Computed values

ordered MoTe₀.₅Se₁.₅ [P3m1, #156], (0001) facet
functional: HSE06, as a correction to r2SCAN+rVV10
remark: edges about 0.4 eV deeper on a face of like energy
ionisation energy by HSE06: 4.75 eV
electron affinity by HSE06: 3.82 eV

AgBiW2O8 [C2/m], (11-1) surface
functional: HSE06, with the vacuum from r2SCAN+rVV10
ionisation energy by HSE06: 7.18 eV
electron affinity by HSE06: 3.32 eV

KTbSe₄ [P4/nbm, #125], (001) facet
functional: HSE06, as a correction to r2SCAN+rVV10
remark: 4f levels left out
ionisation energy by HSE06: 1.55 eV
electron affinity by HSE06: 0.32 eV

MgCd₂ZnTe₄ [I4̄, #82], (110) facet
functional: HSE06, as a correction to r2SCAN+rVV10
ionisation energy by HSE06: 5.90 eV
electron affinity by HSE06: 3.76 eV

calcite-type gallium borate, (101̄4) facet
functional: HSE06, as a correction to r2SCAN+rVV10
ionisation energy by HSE06: 9.35 eV
electron affinity by HSE06 at the most stable face: 2.99 eV

GaAlP2 [P-4m2], (100) surface
functional: HSE06, as a correction to r2SCAN+rVV10
ionisation energy by HSE06: 5.97 eV
electron affinity by HSE06 at the most stable face: 3.70 eV

SrAlSiN₃ [P2₁, #4], (100) facet
functional: HSE06, as a correction to r2SCAN
ionisation energy by HSE06: 3.98 eV
electron affinity by HSE06: -0.66 eV

lithium niobite [P6₃/mmc, #194], (0001) facet
functional: HSE06, as a correction to r2SCAN+rVV10
ionisation energy by HSE06: 1.39 eV
electron affinity by HSE06: -1.02 eV

TmCrO3 [Pnma], (121) surface
functional: HSE06, as a correction to r2SCAN+U+rVV10
remark: about 0.3 eV less on a face of like energy; 4f levels left out
ionisation energy by HSE06: 6.90 eV
electron affinity by HSE06: 2.44 eV

CuZn2GaTe4 [I-42m], (110) surface
functional: HSE06, as a correction to r2SCAN+rVV10
ionisation energy by HSE06: 5.33 eV
electron affinity by HSE06 at the most stable face: 3.46 eV

InSbO4 [Cmmm], (010) surface
functional: HSE06, as a correction to r2SCAN+rVV10
ionisation energy by HSE06: 8.84 eV
electron affinity by HSE06 at the most stable face: 6.06 eV

defect chalcopyrite CdAl₂Te₄, (100) facet
functional: HSE06, as a correction to r2SCAN+rVV10
remark: about 0.4 eV less on a face of like energy
ionisation energy by HSE06: 6.39 eV
electron affinity by HSE06 at the most stable face: 3.93 eV

HgGa4As4S [R3m], (11-20) surface
functional: HSE06, as a correction to r2SCAN+rVV10
ionisation energy by HSE06: 5.43 eV
electron affinity by HSE06: 4.28 eV

GdO(NO2) [Cmme], (001) surface
functional: HSE06, as a correction to r2SCAN+rVV10
remark: the crystal distorts in a learned potential
ionisation energy by HSE06: 8.46 eV
electron affinity by HSE06 at the most stable face: 4.75 eV

ordered Ga₀.₅Al₀.₅Sb [I4̄2d, #122], (110) facet
functional: HSE06, as a correction to r2SCAN+rVV10
ionisation energy by HSE06: 4.99 eV
electron affinity by HSE06: 3.57 eV

ZrWO₄ [P1̄, #2], (11̄1) facet, against: TiO2
functional: HSE06, as a correction to r2SCAN+rVV10
ionisation energy by HSE06: 5.22 eV
electron affinity by HSE06: 3.69 eV

ZrNI [R-3m], (0001) surface
functional: HSE06, as a correction to r2SCAN+rVV10
ionisation energy by HSE06: 5.64 eV
electron affinity by HSE06: 4.20 eV

chalcopyrite copper aluminum disulfide [I4̄2d, #122], (101) facet
functional: HSE06, as a correction to r2SCAN+rVV10
ionisation energy by HSE06: 6.27 eV
electron affinity by HSE06: 3.13 eV

GaGeTe [R-3m], (0001) surface
functional: HSE06, as a correction to r2SCAN+rVV10
ionisation energy by HSE06: 4.53 eV
electron affinity by HSE06 at the most stable face: 3.85 eV

GaAlTeO₆ [P4₂nm, #102], (110) facet, against: GaAs
functional: HSE06, as a correction to r2SCAN+rVV10
ionisation energy by HSE06: 9.31 eV
electron affinity by HSE06: 5.50 eV

CdAlSbTe [Pmm2, #25], (010) facet
functional: HSE06, as a correction to r2SCAN+rVV10
remark: from the mean of two faces 0.5 eV apart
ionisation energy by HSE06: 4.93 eV
electron affinity by HSE06 at the most stable face: 3.91 eV

wolframite-type manganese molybdate, (010) facet
functional: HSE06, as a correction to r2SCAN+rVV10
ionisation energy by HSE06: 6.13 eV
electron affinity by HSE06 at the most stable face: 3.97 eV

GaAl4Sb5 [Imm2], (010) surface
functional: HSE06, as a correction to r2SCAN+rVV10
ionisation energy by HSE06: 5.10 eV
electron affinity by HSE06 at the most stable face: 3.50 eV

α-tin monosulfide, (100) facet
functional: HSE06, as a correction to r2SCAN+rVV10
ionisation energy by HSE06: 4.64 eV
electron affinity by HSE06: 3.46 eV
lab value: ionisation energy 4.87 eV (orthorhombic (GeS-type, Pnma), (100) face, XPS secondary cut-off), electron affinity 3.78 eV (orthorhombic (GeS-type, Pnma), (100) face, photoemission plus optical absorption)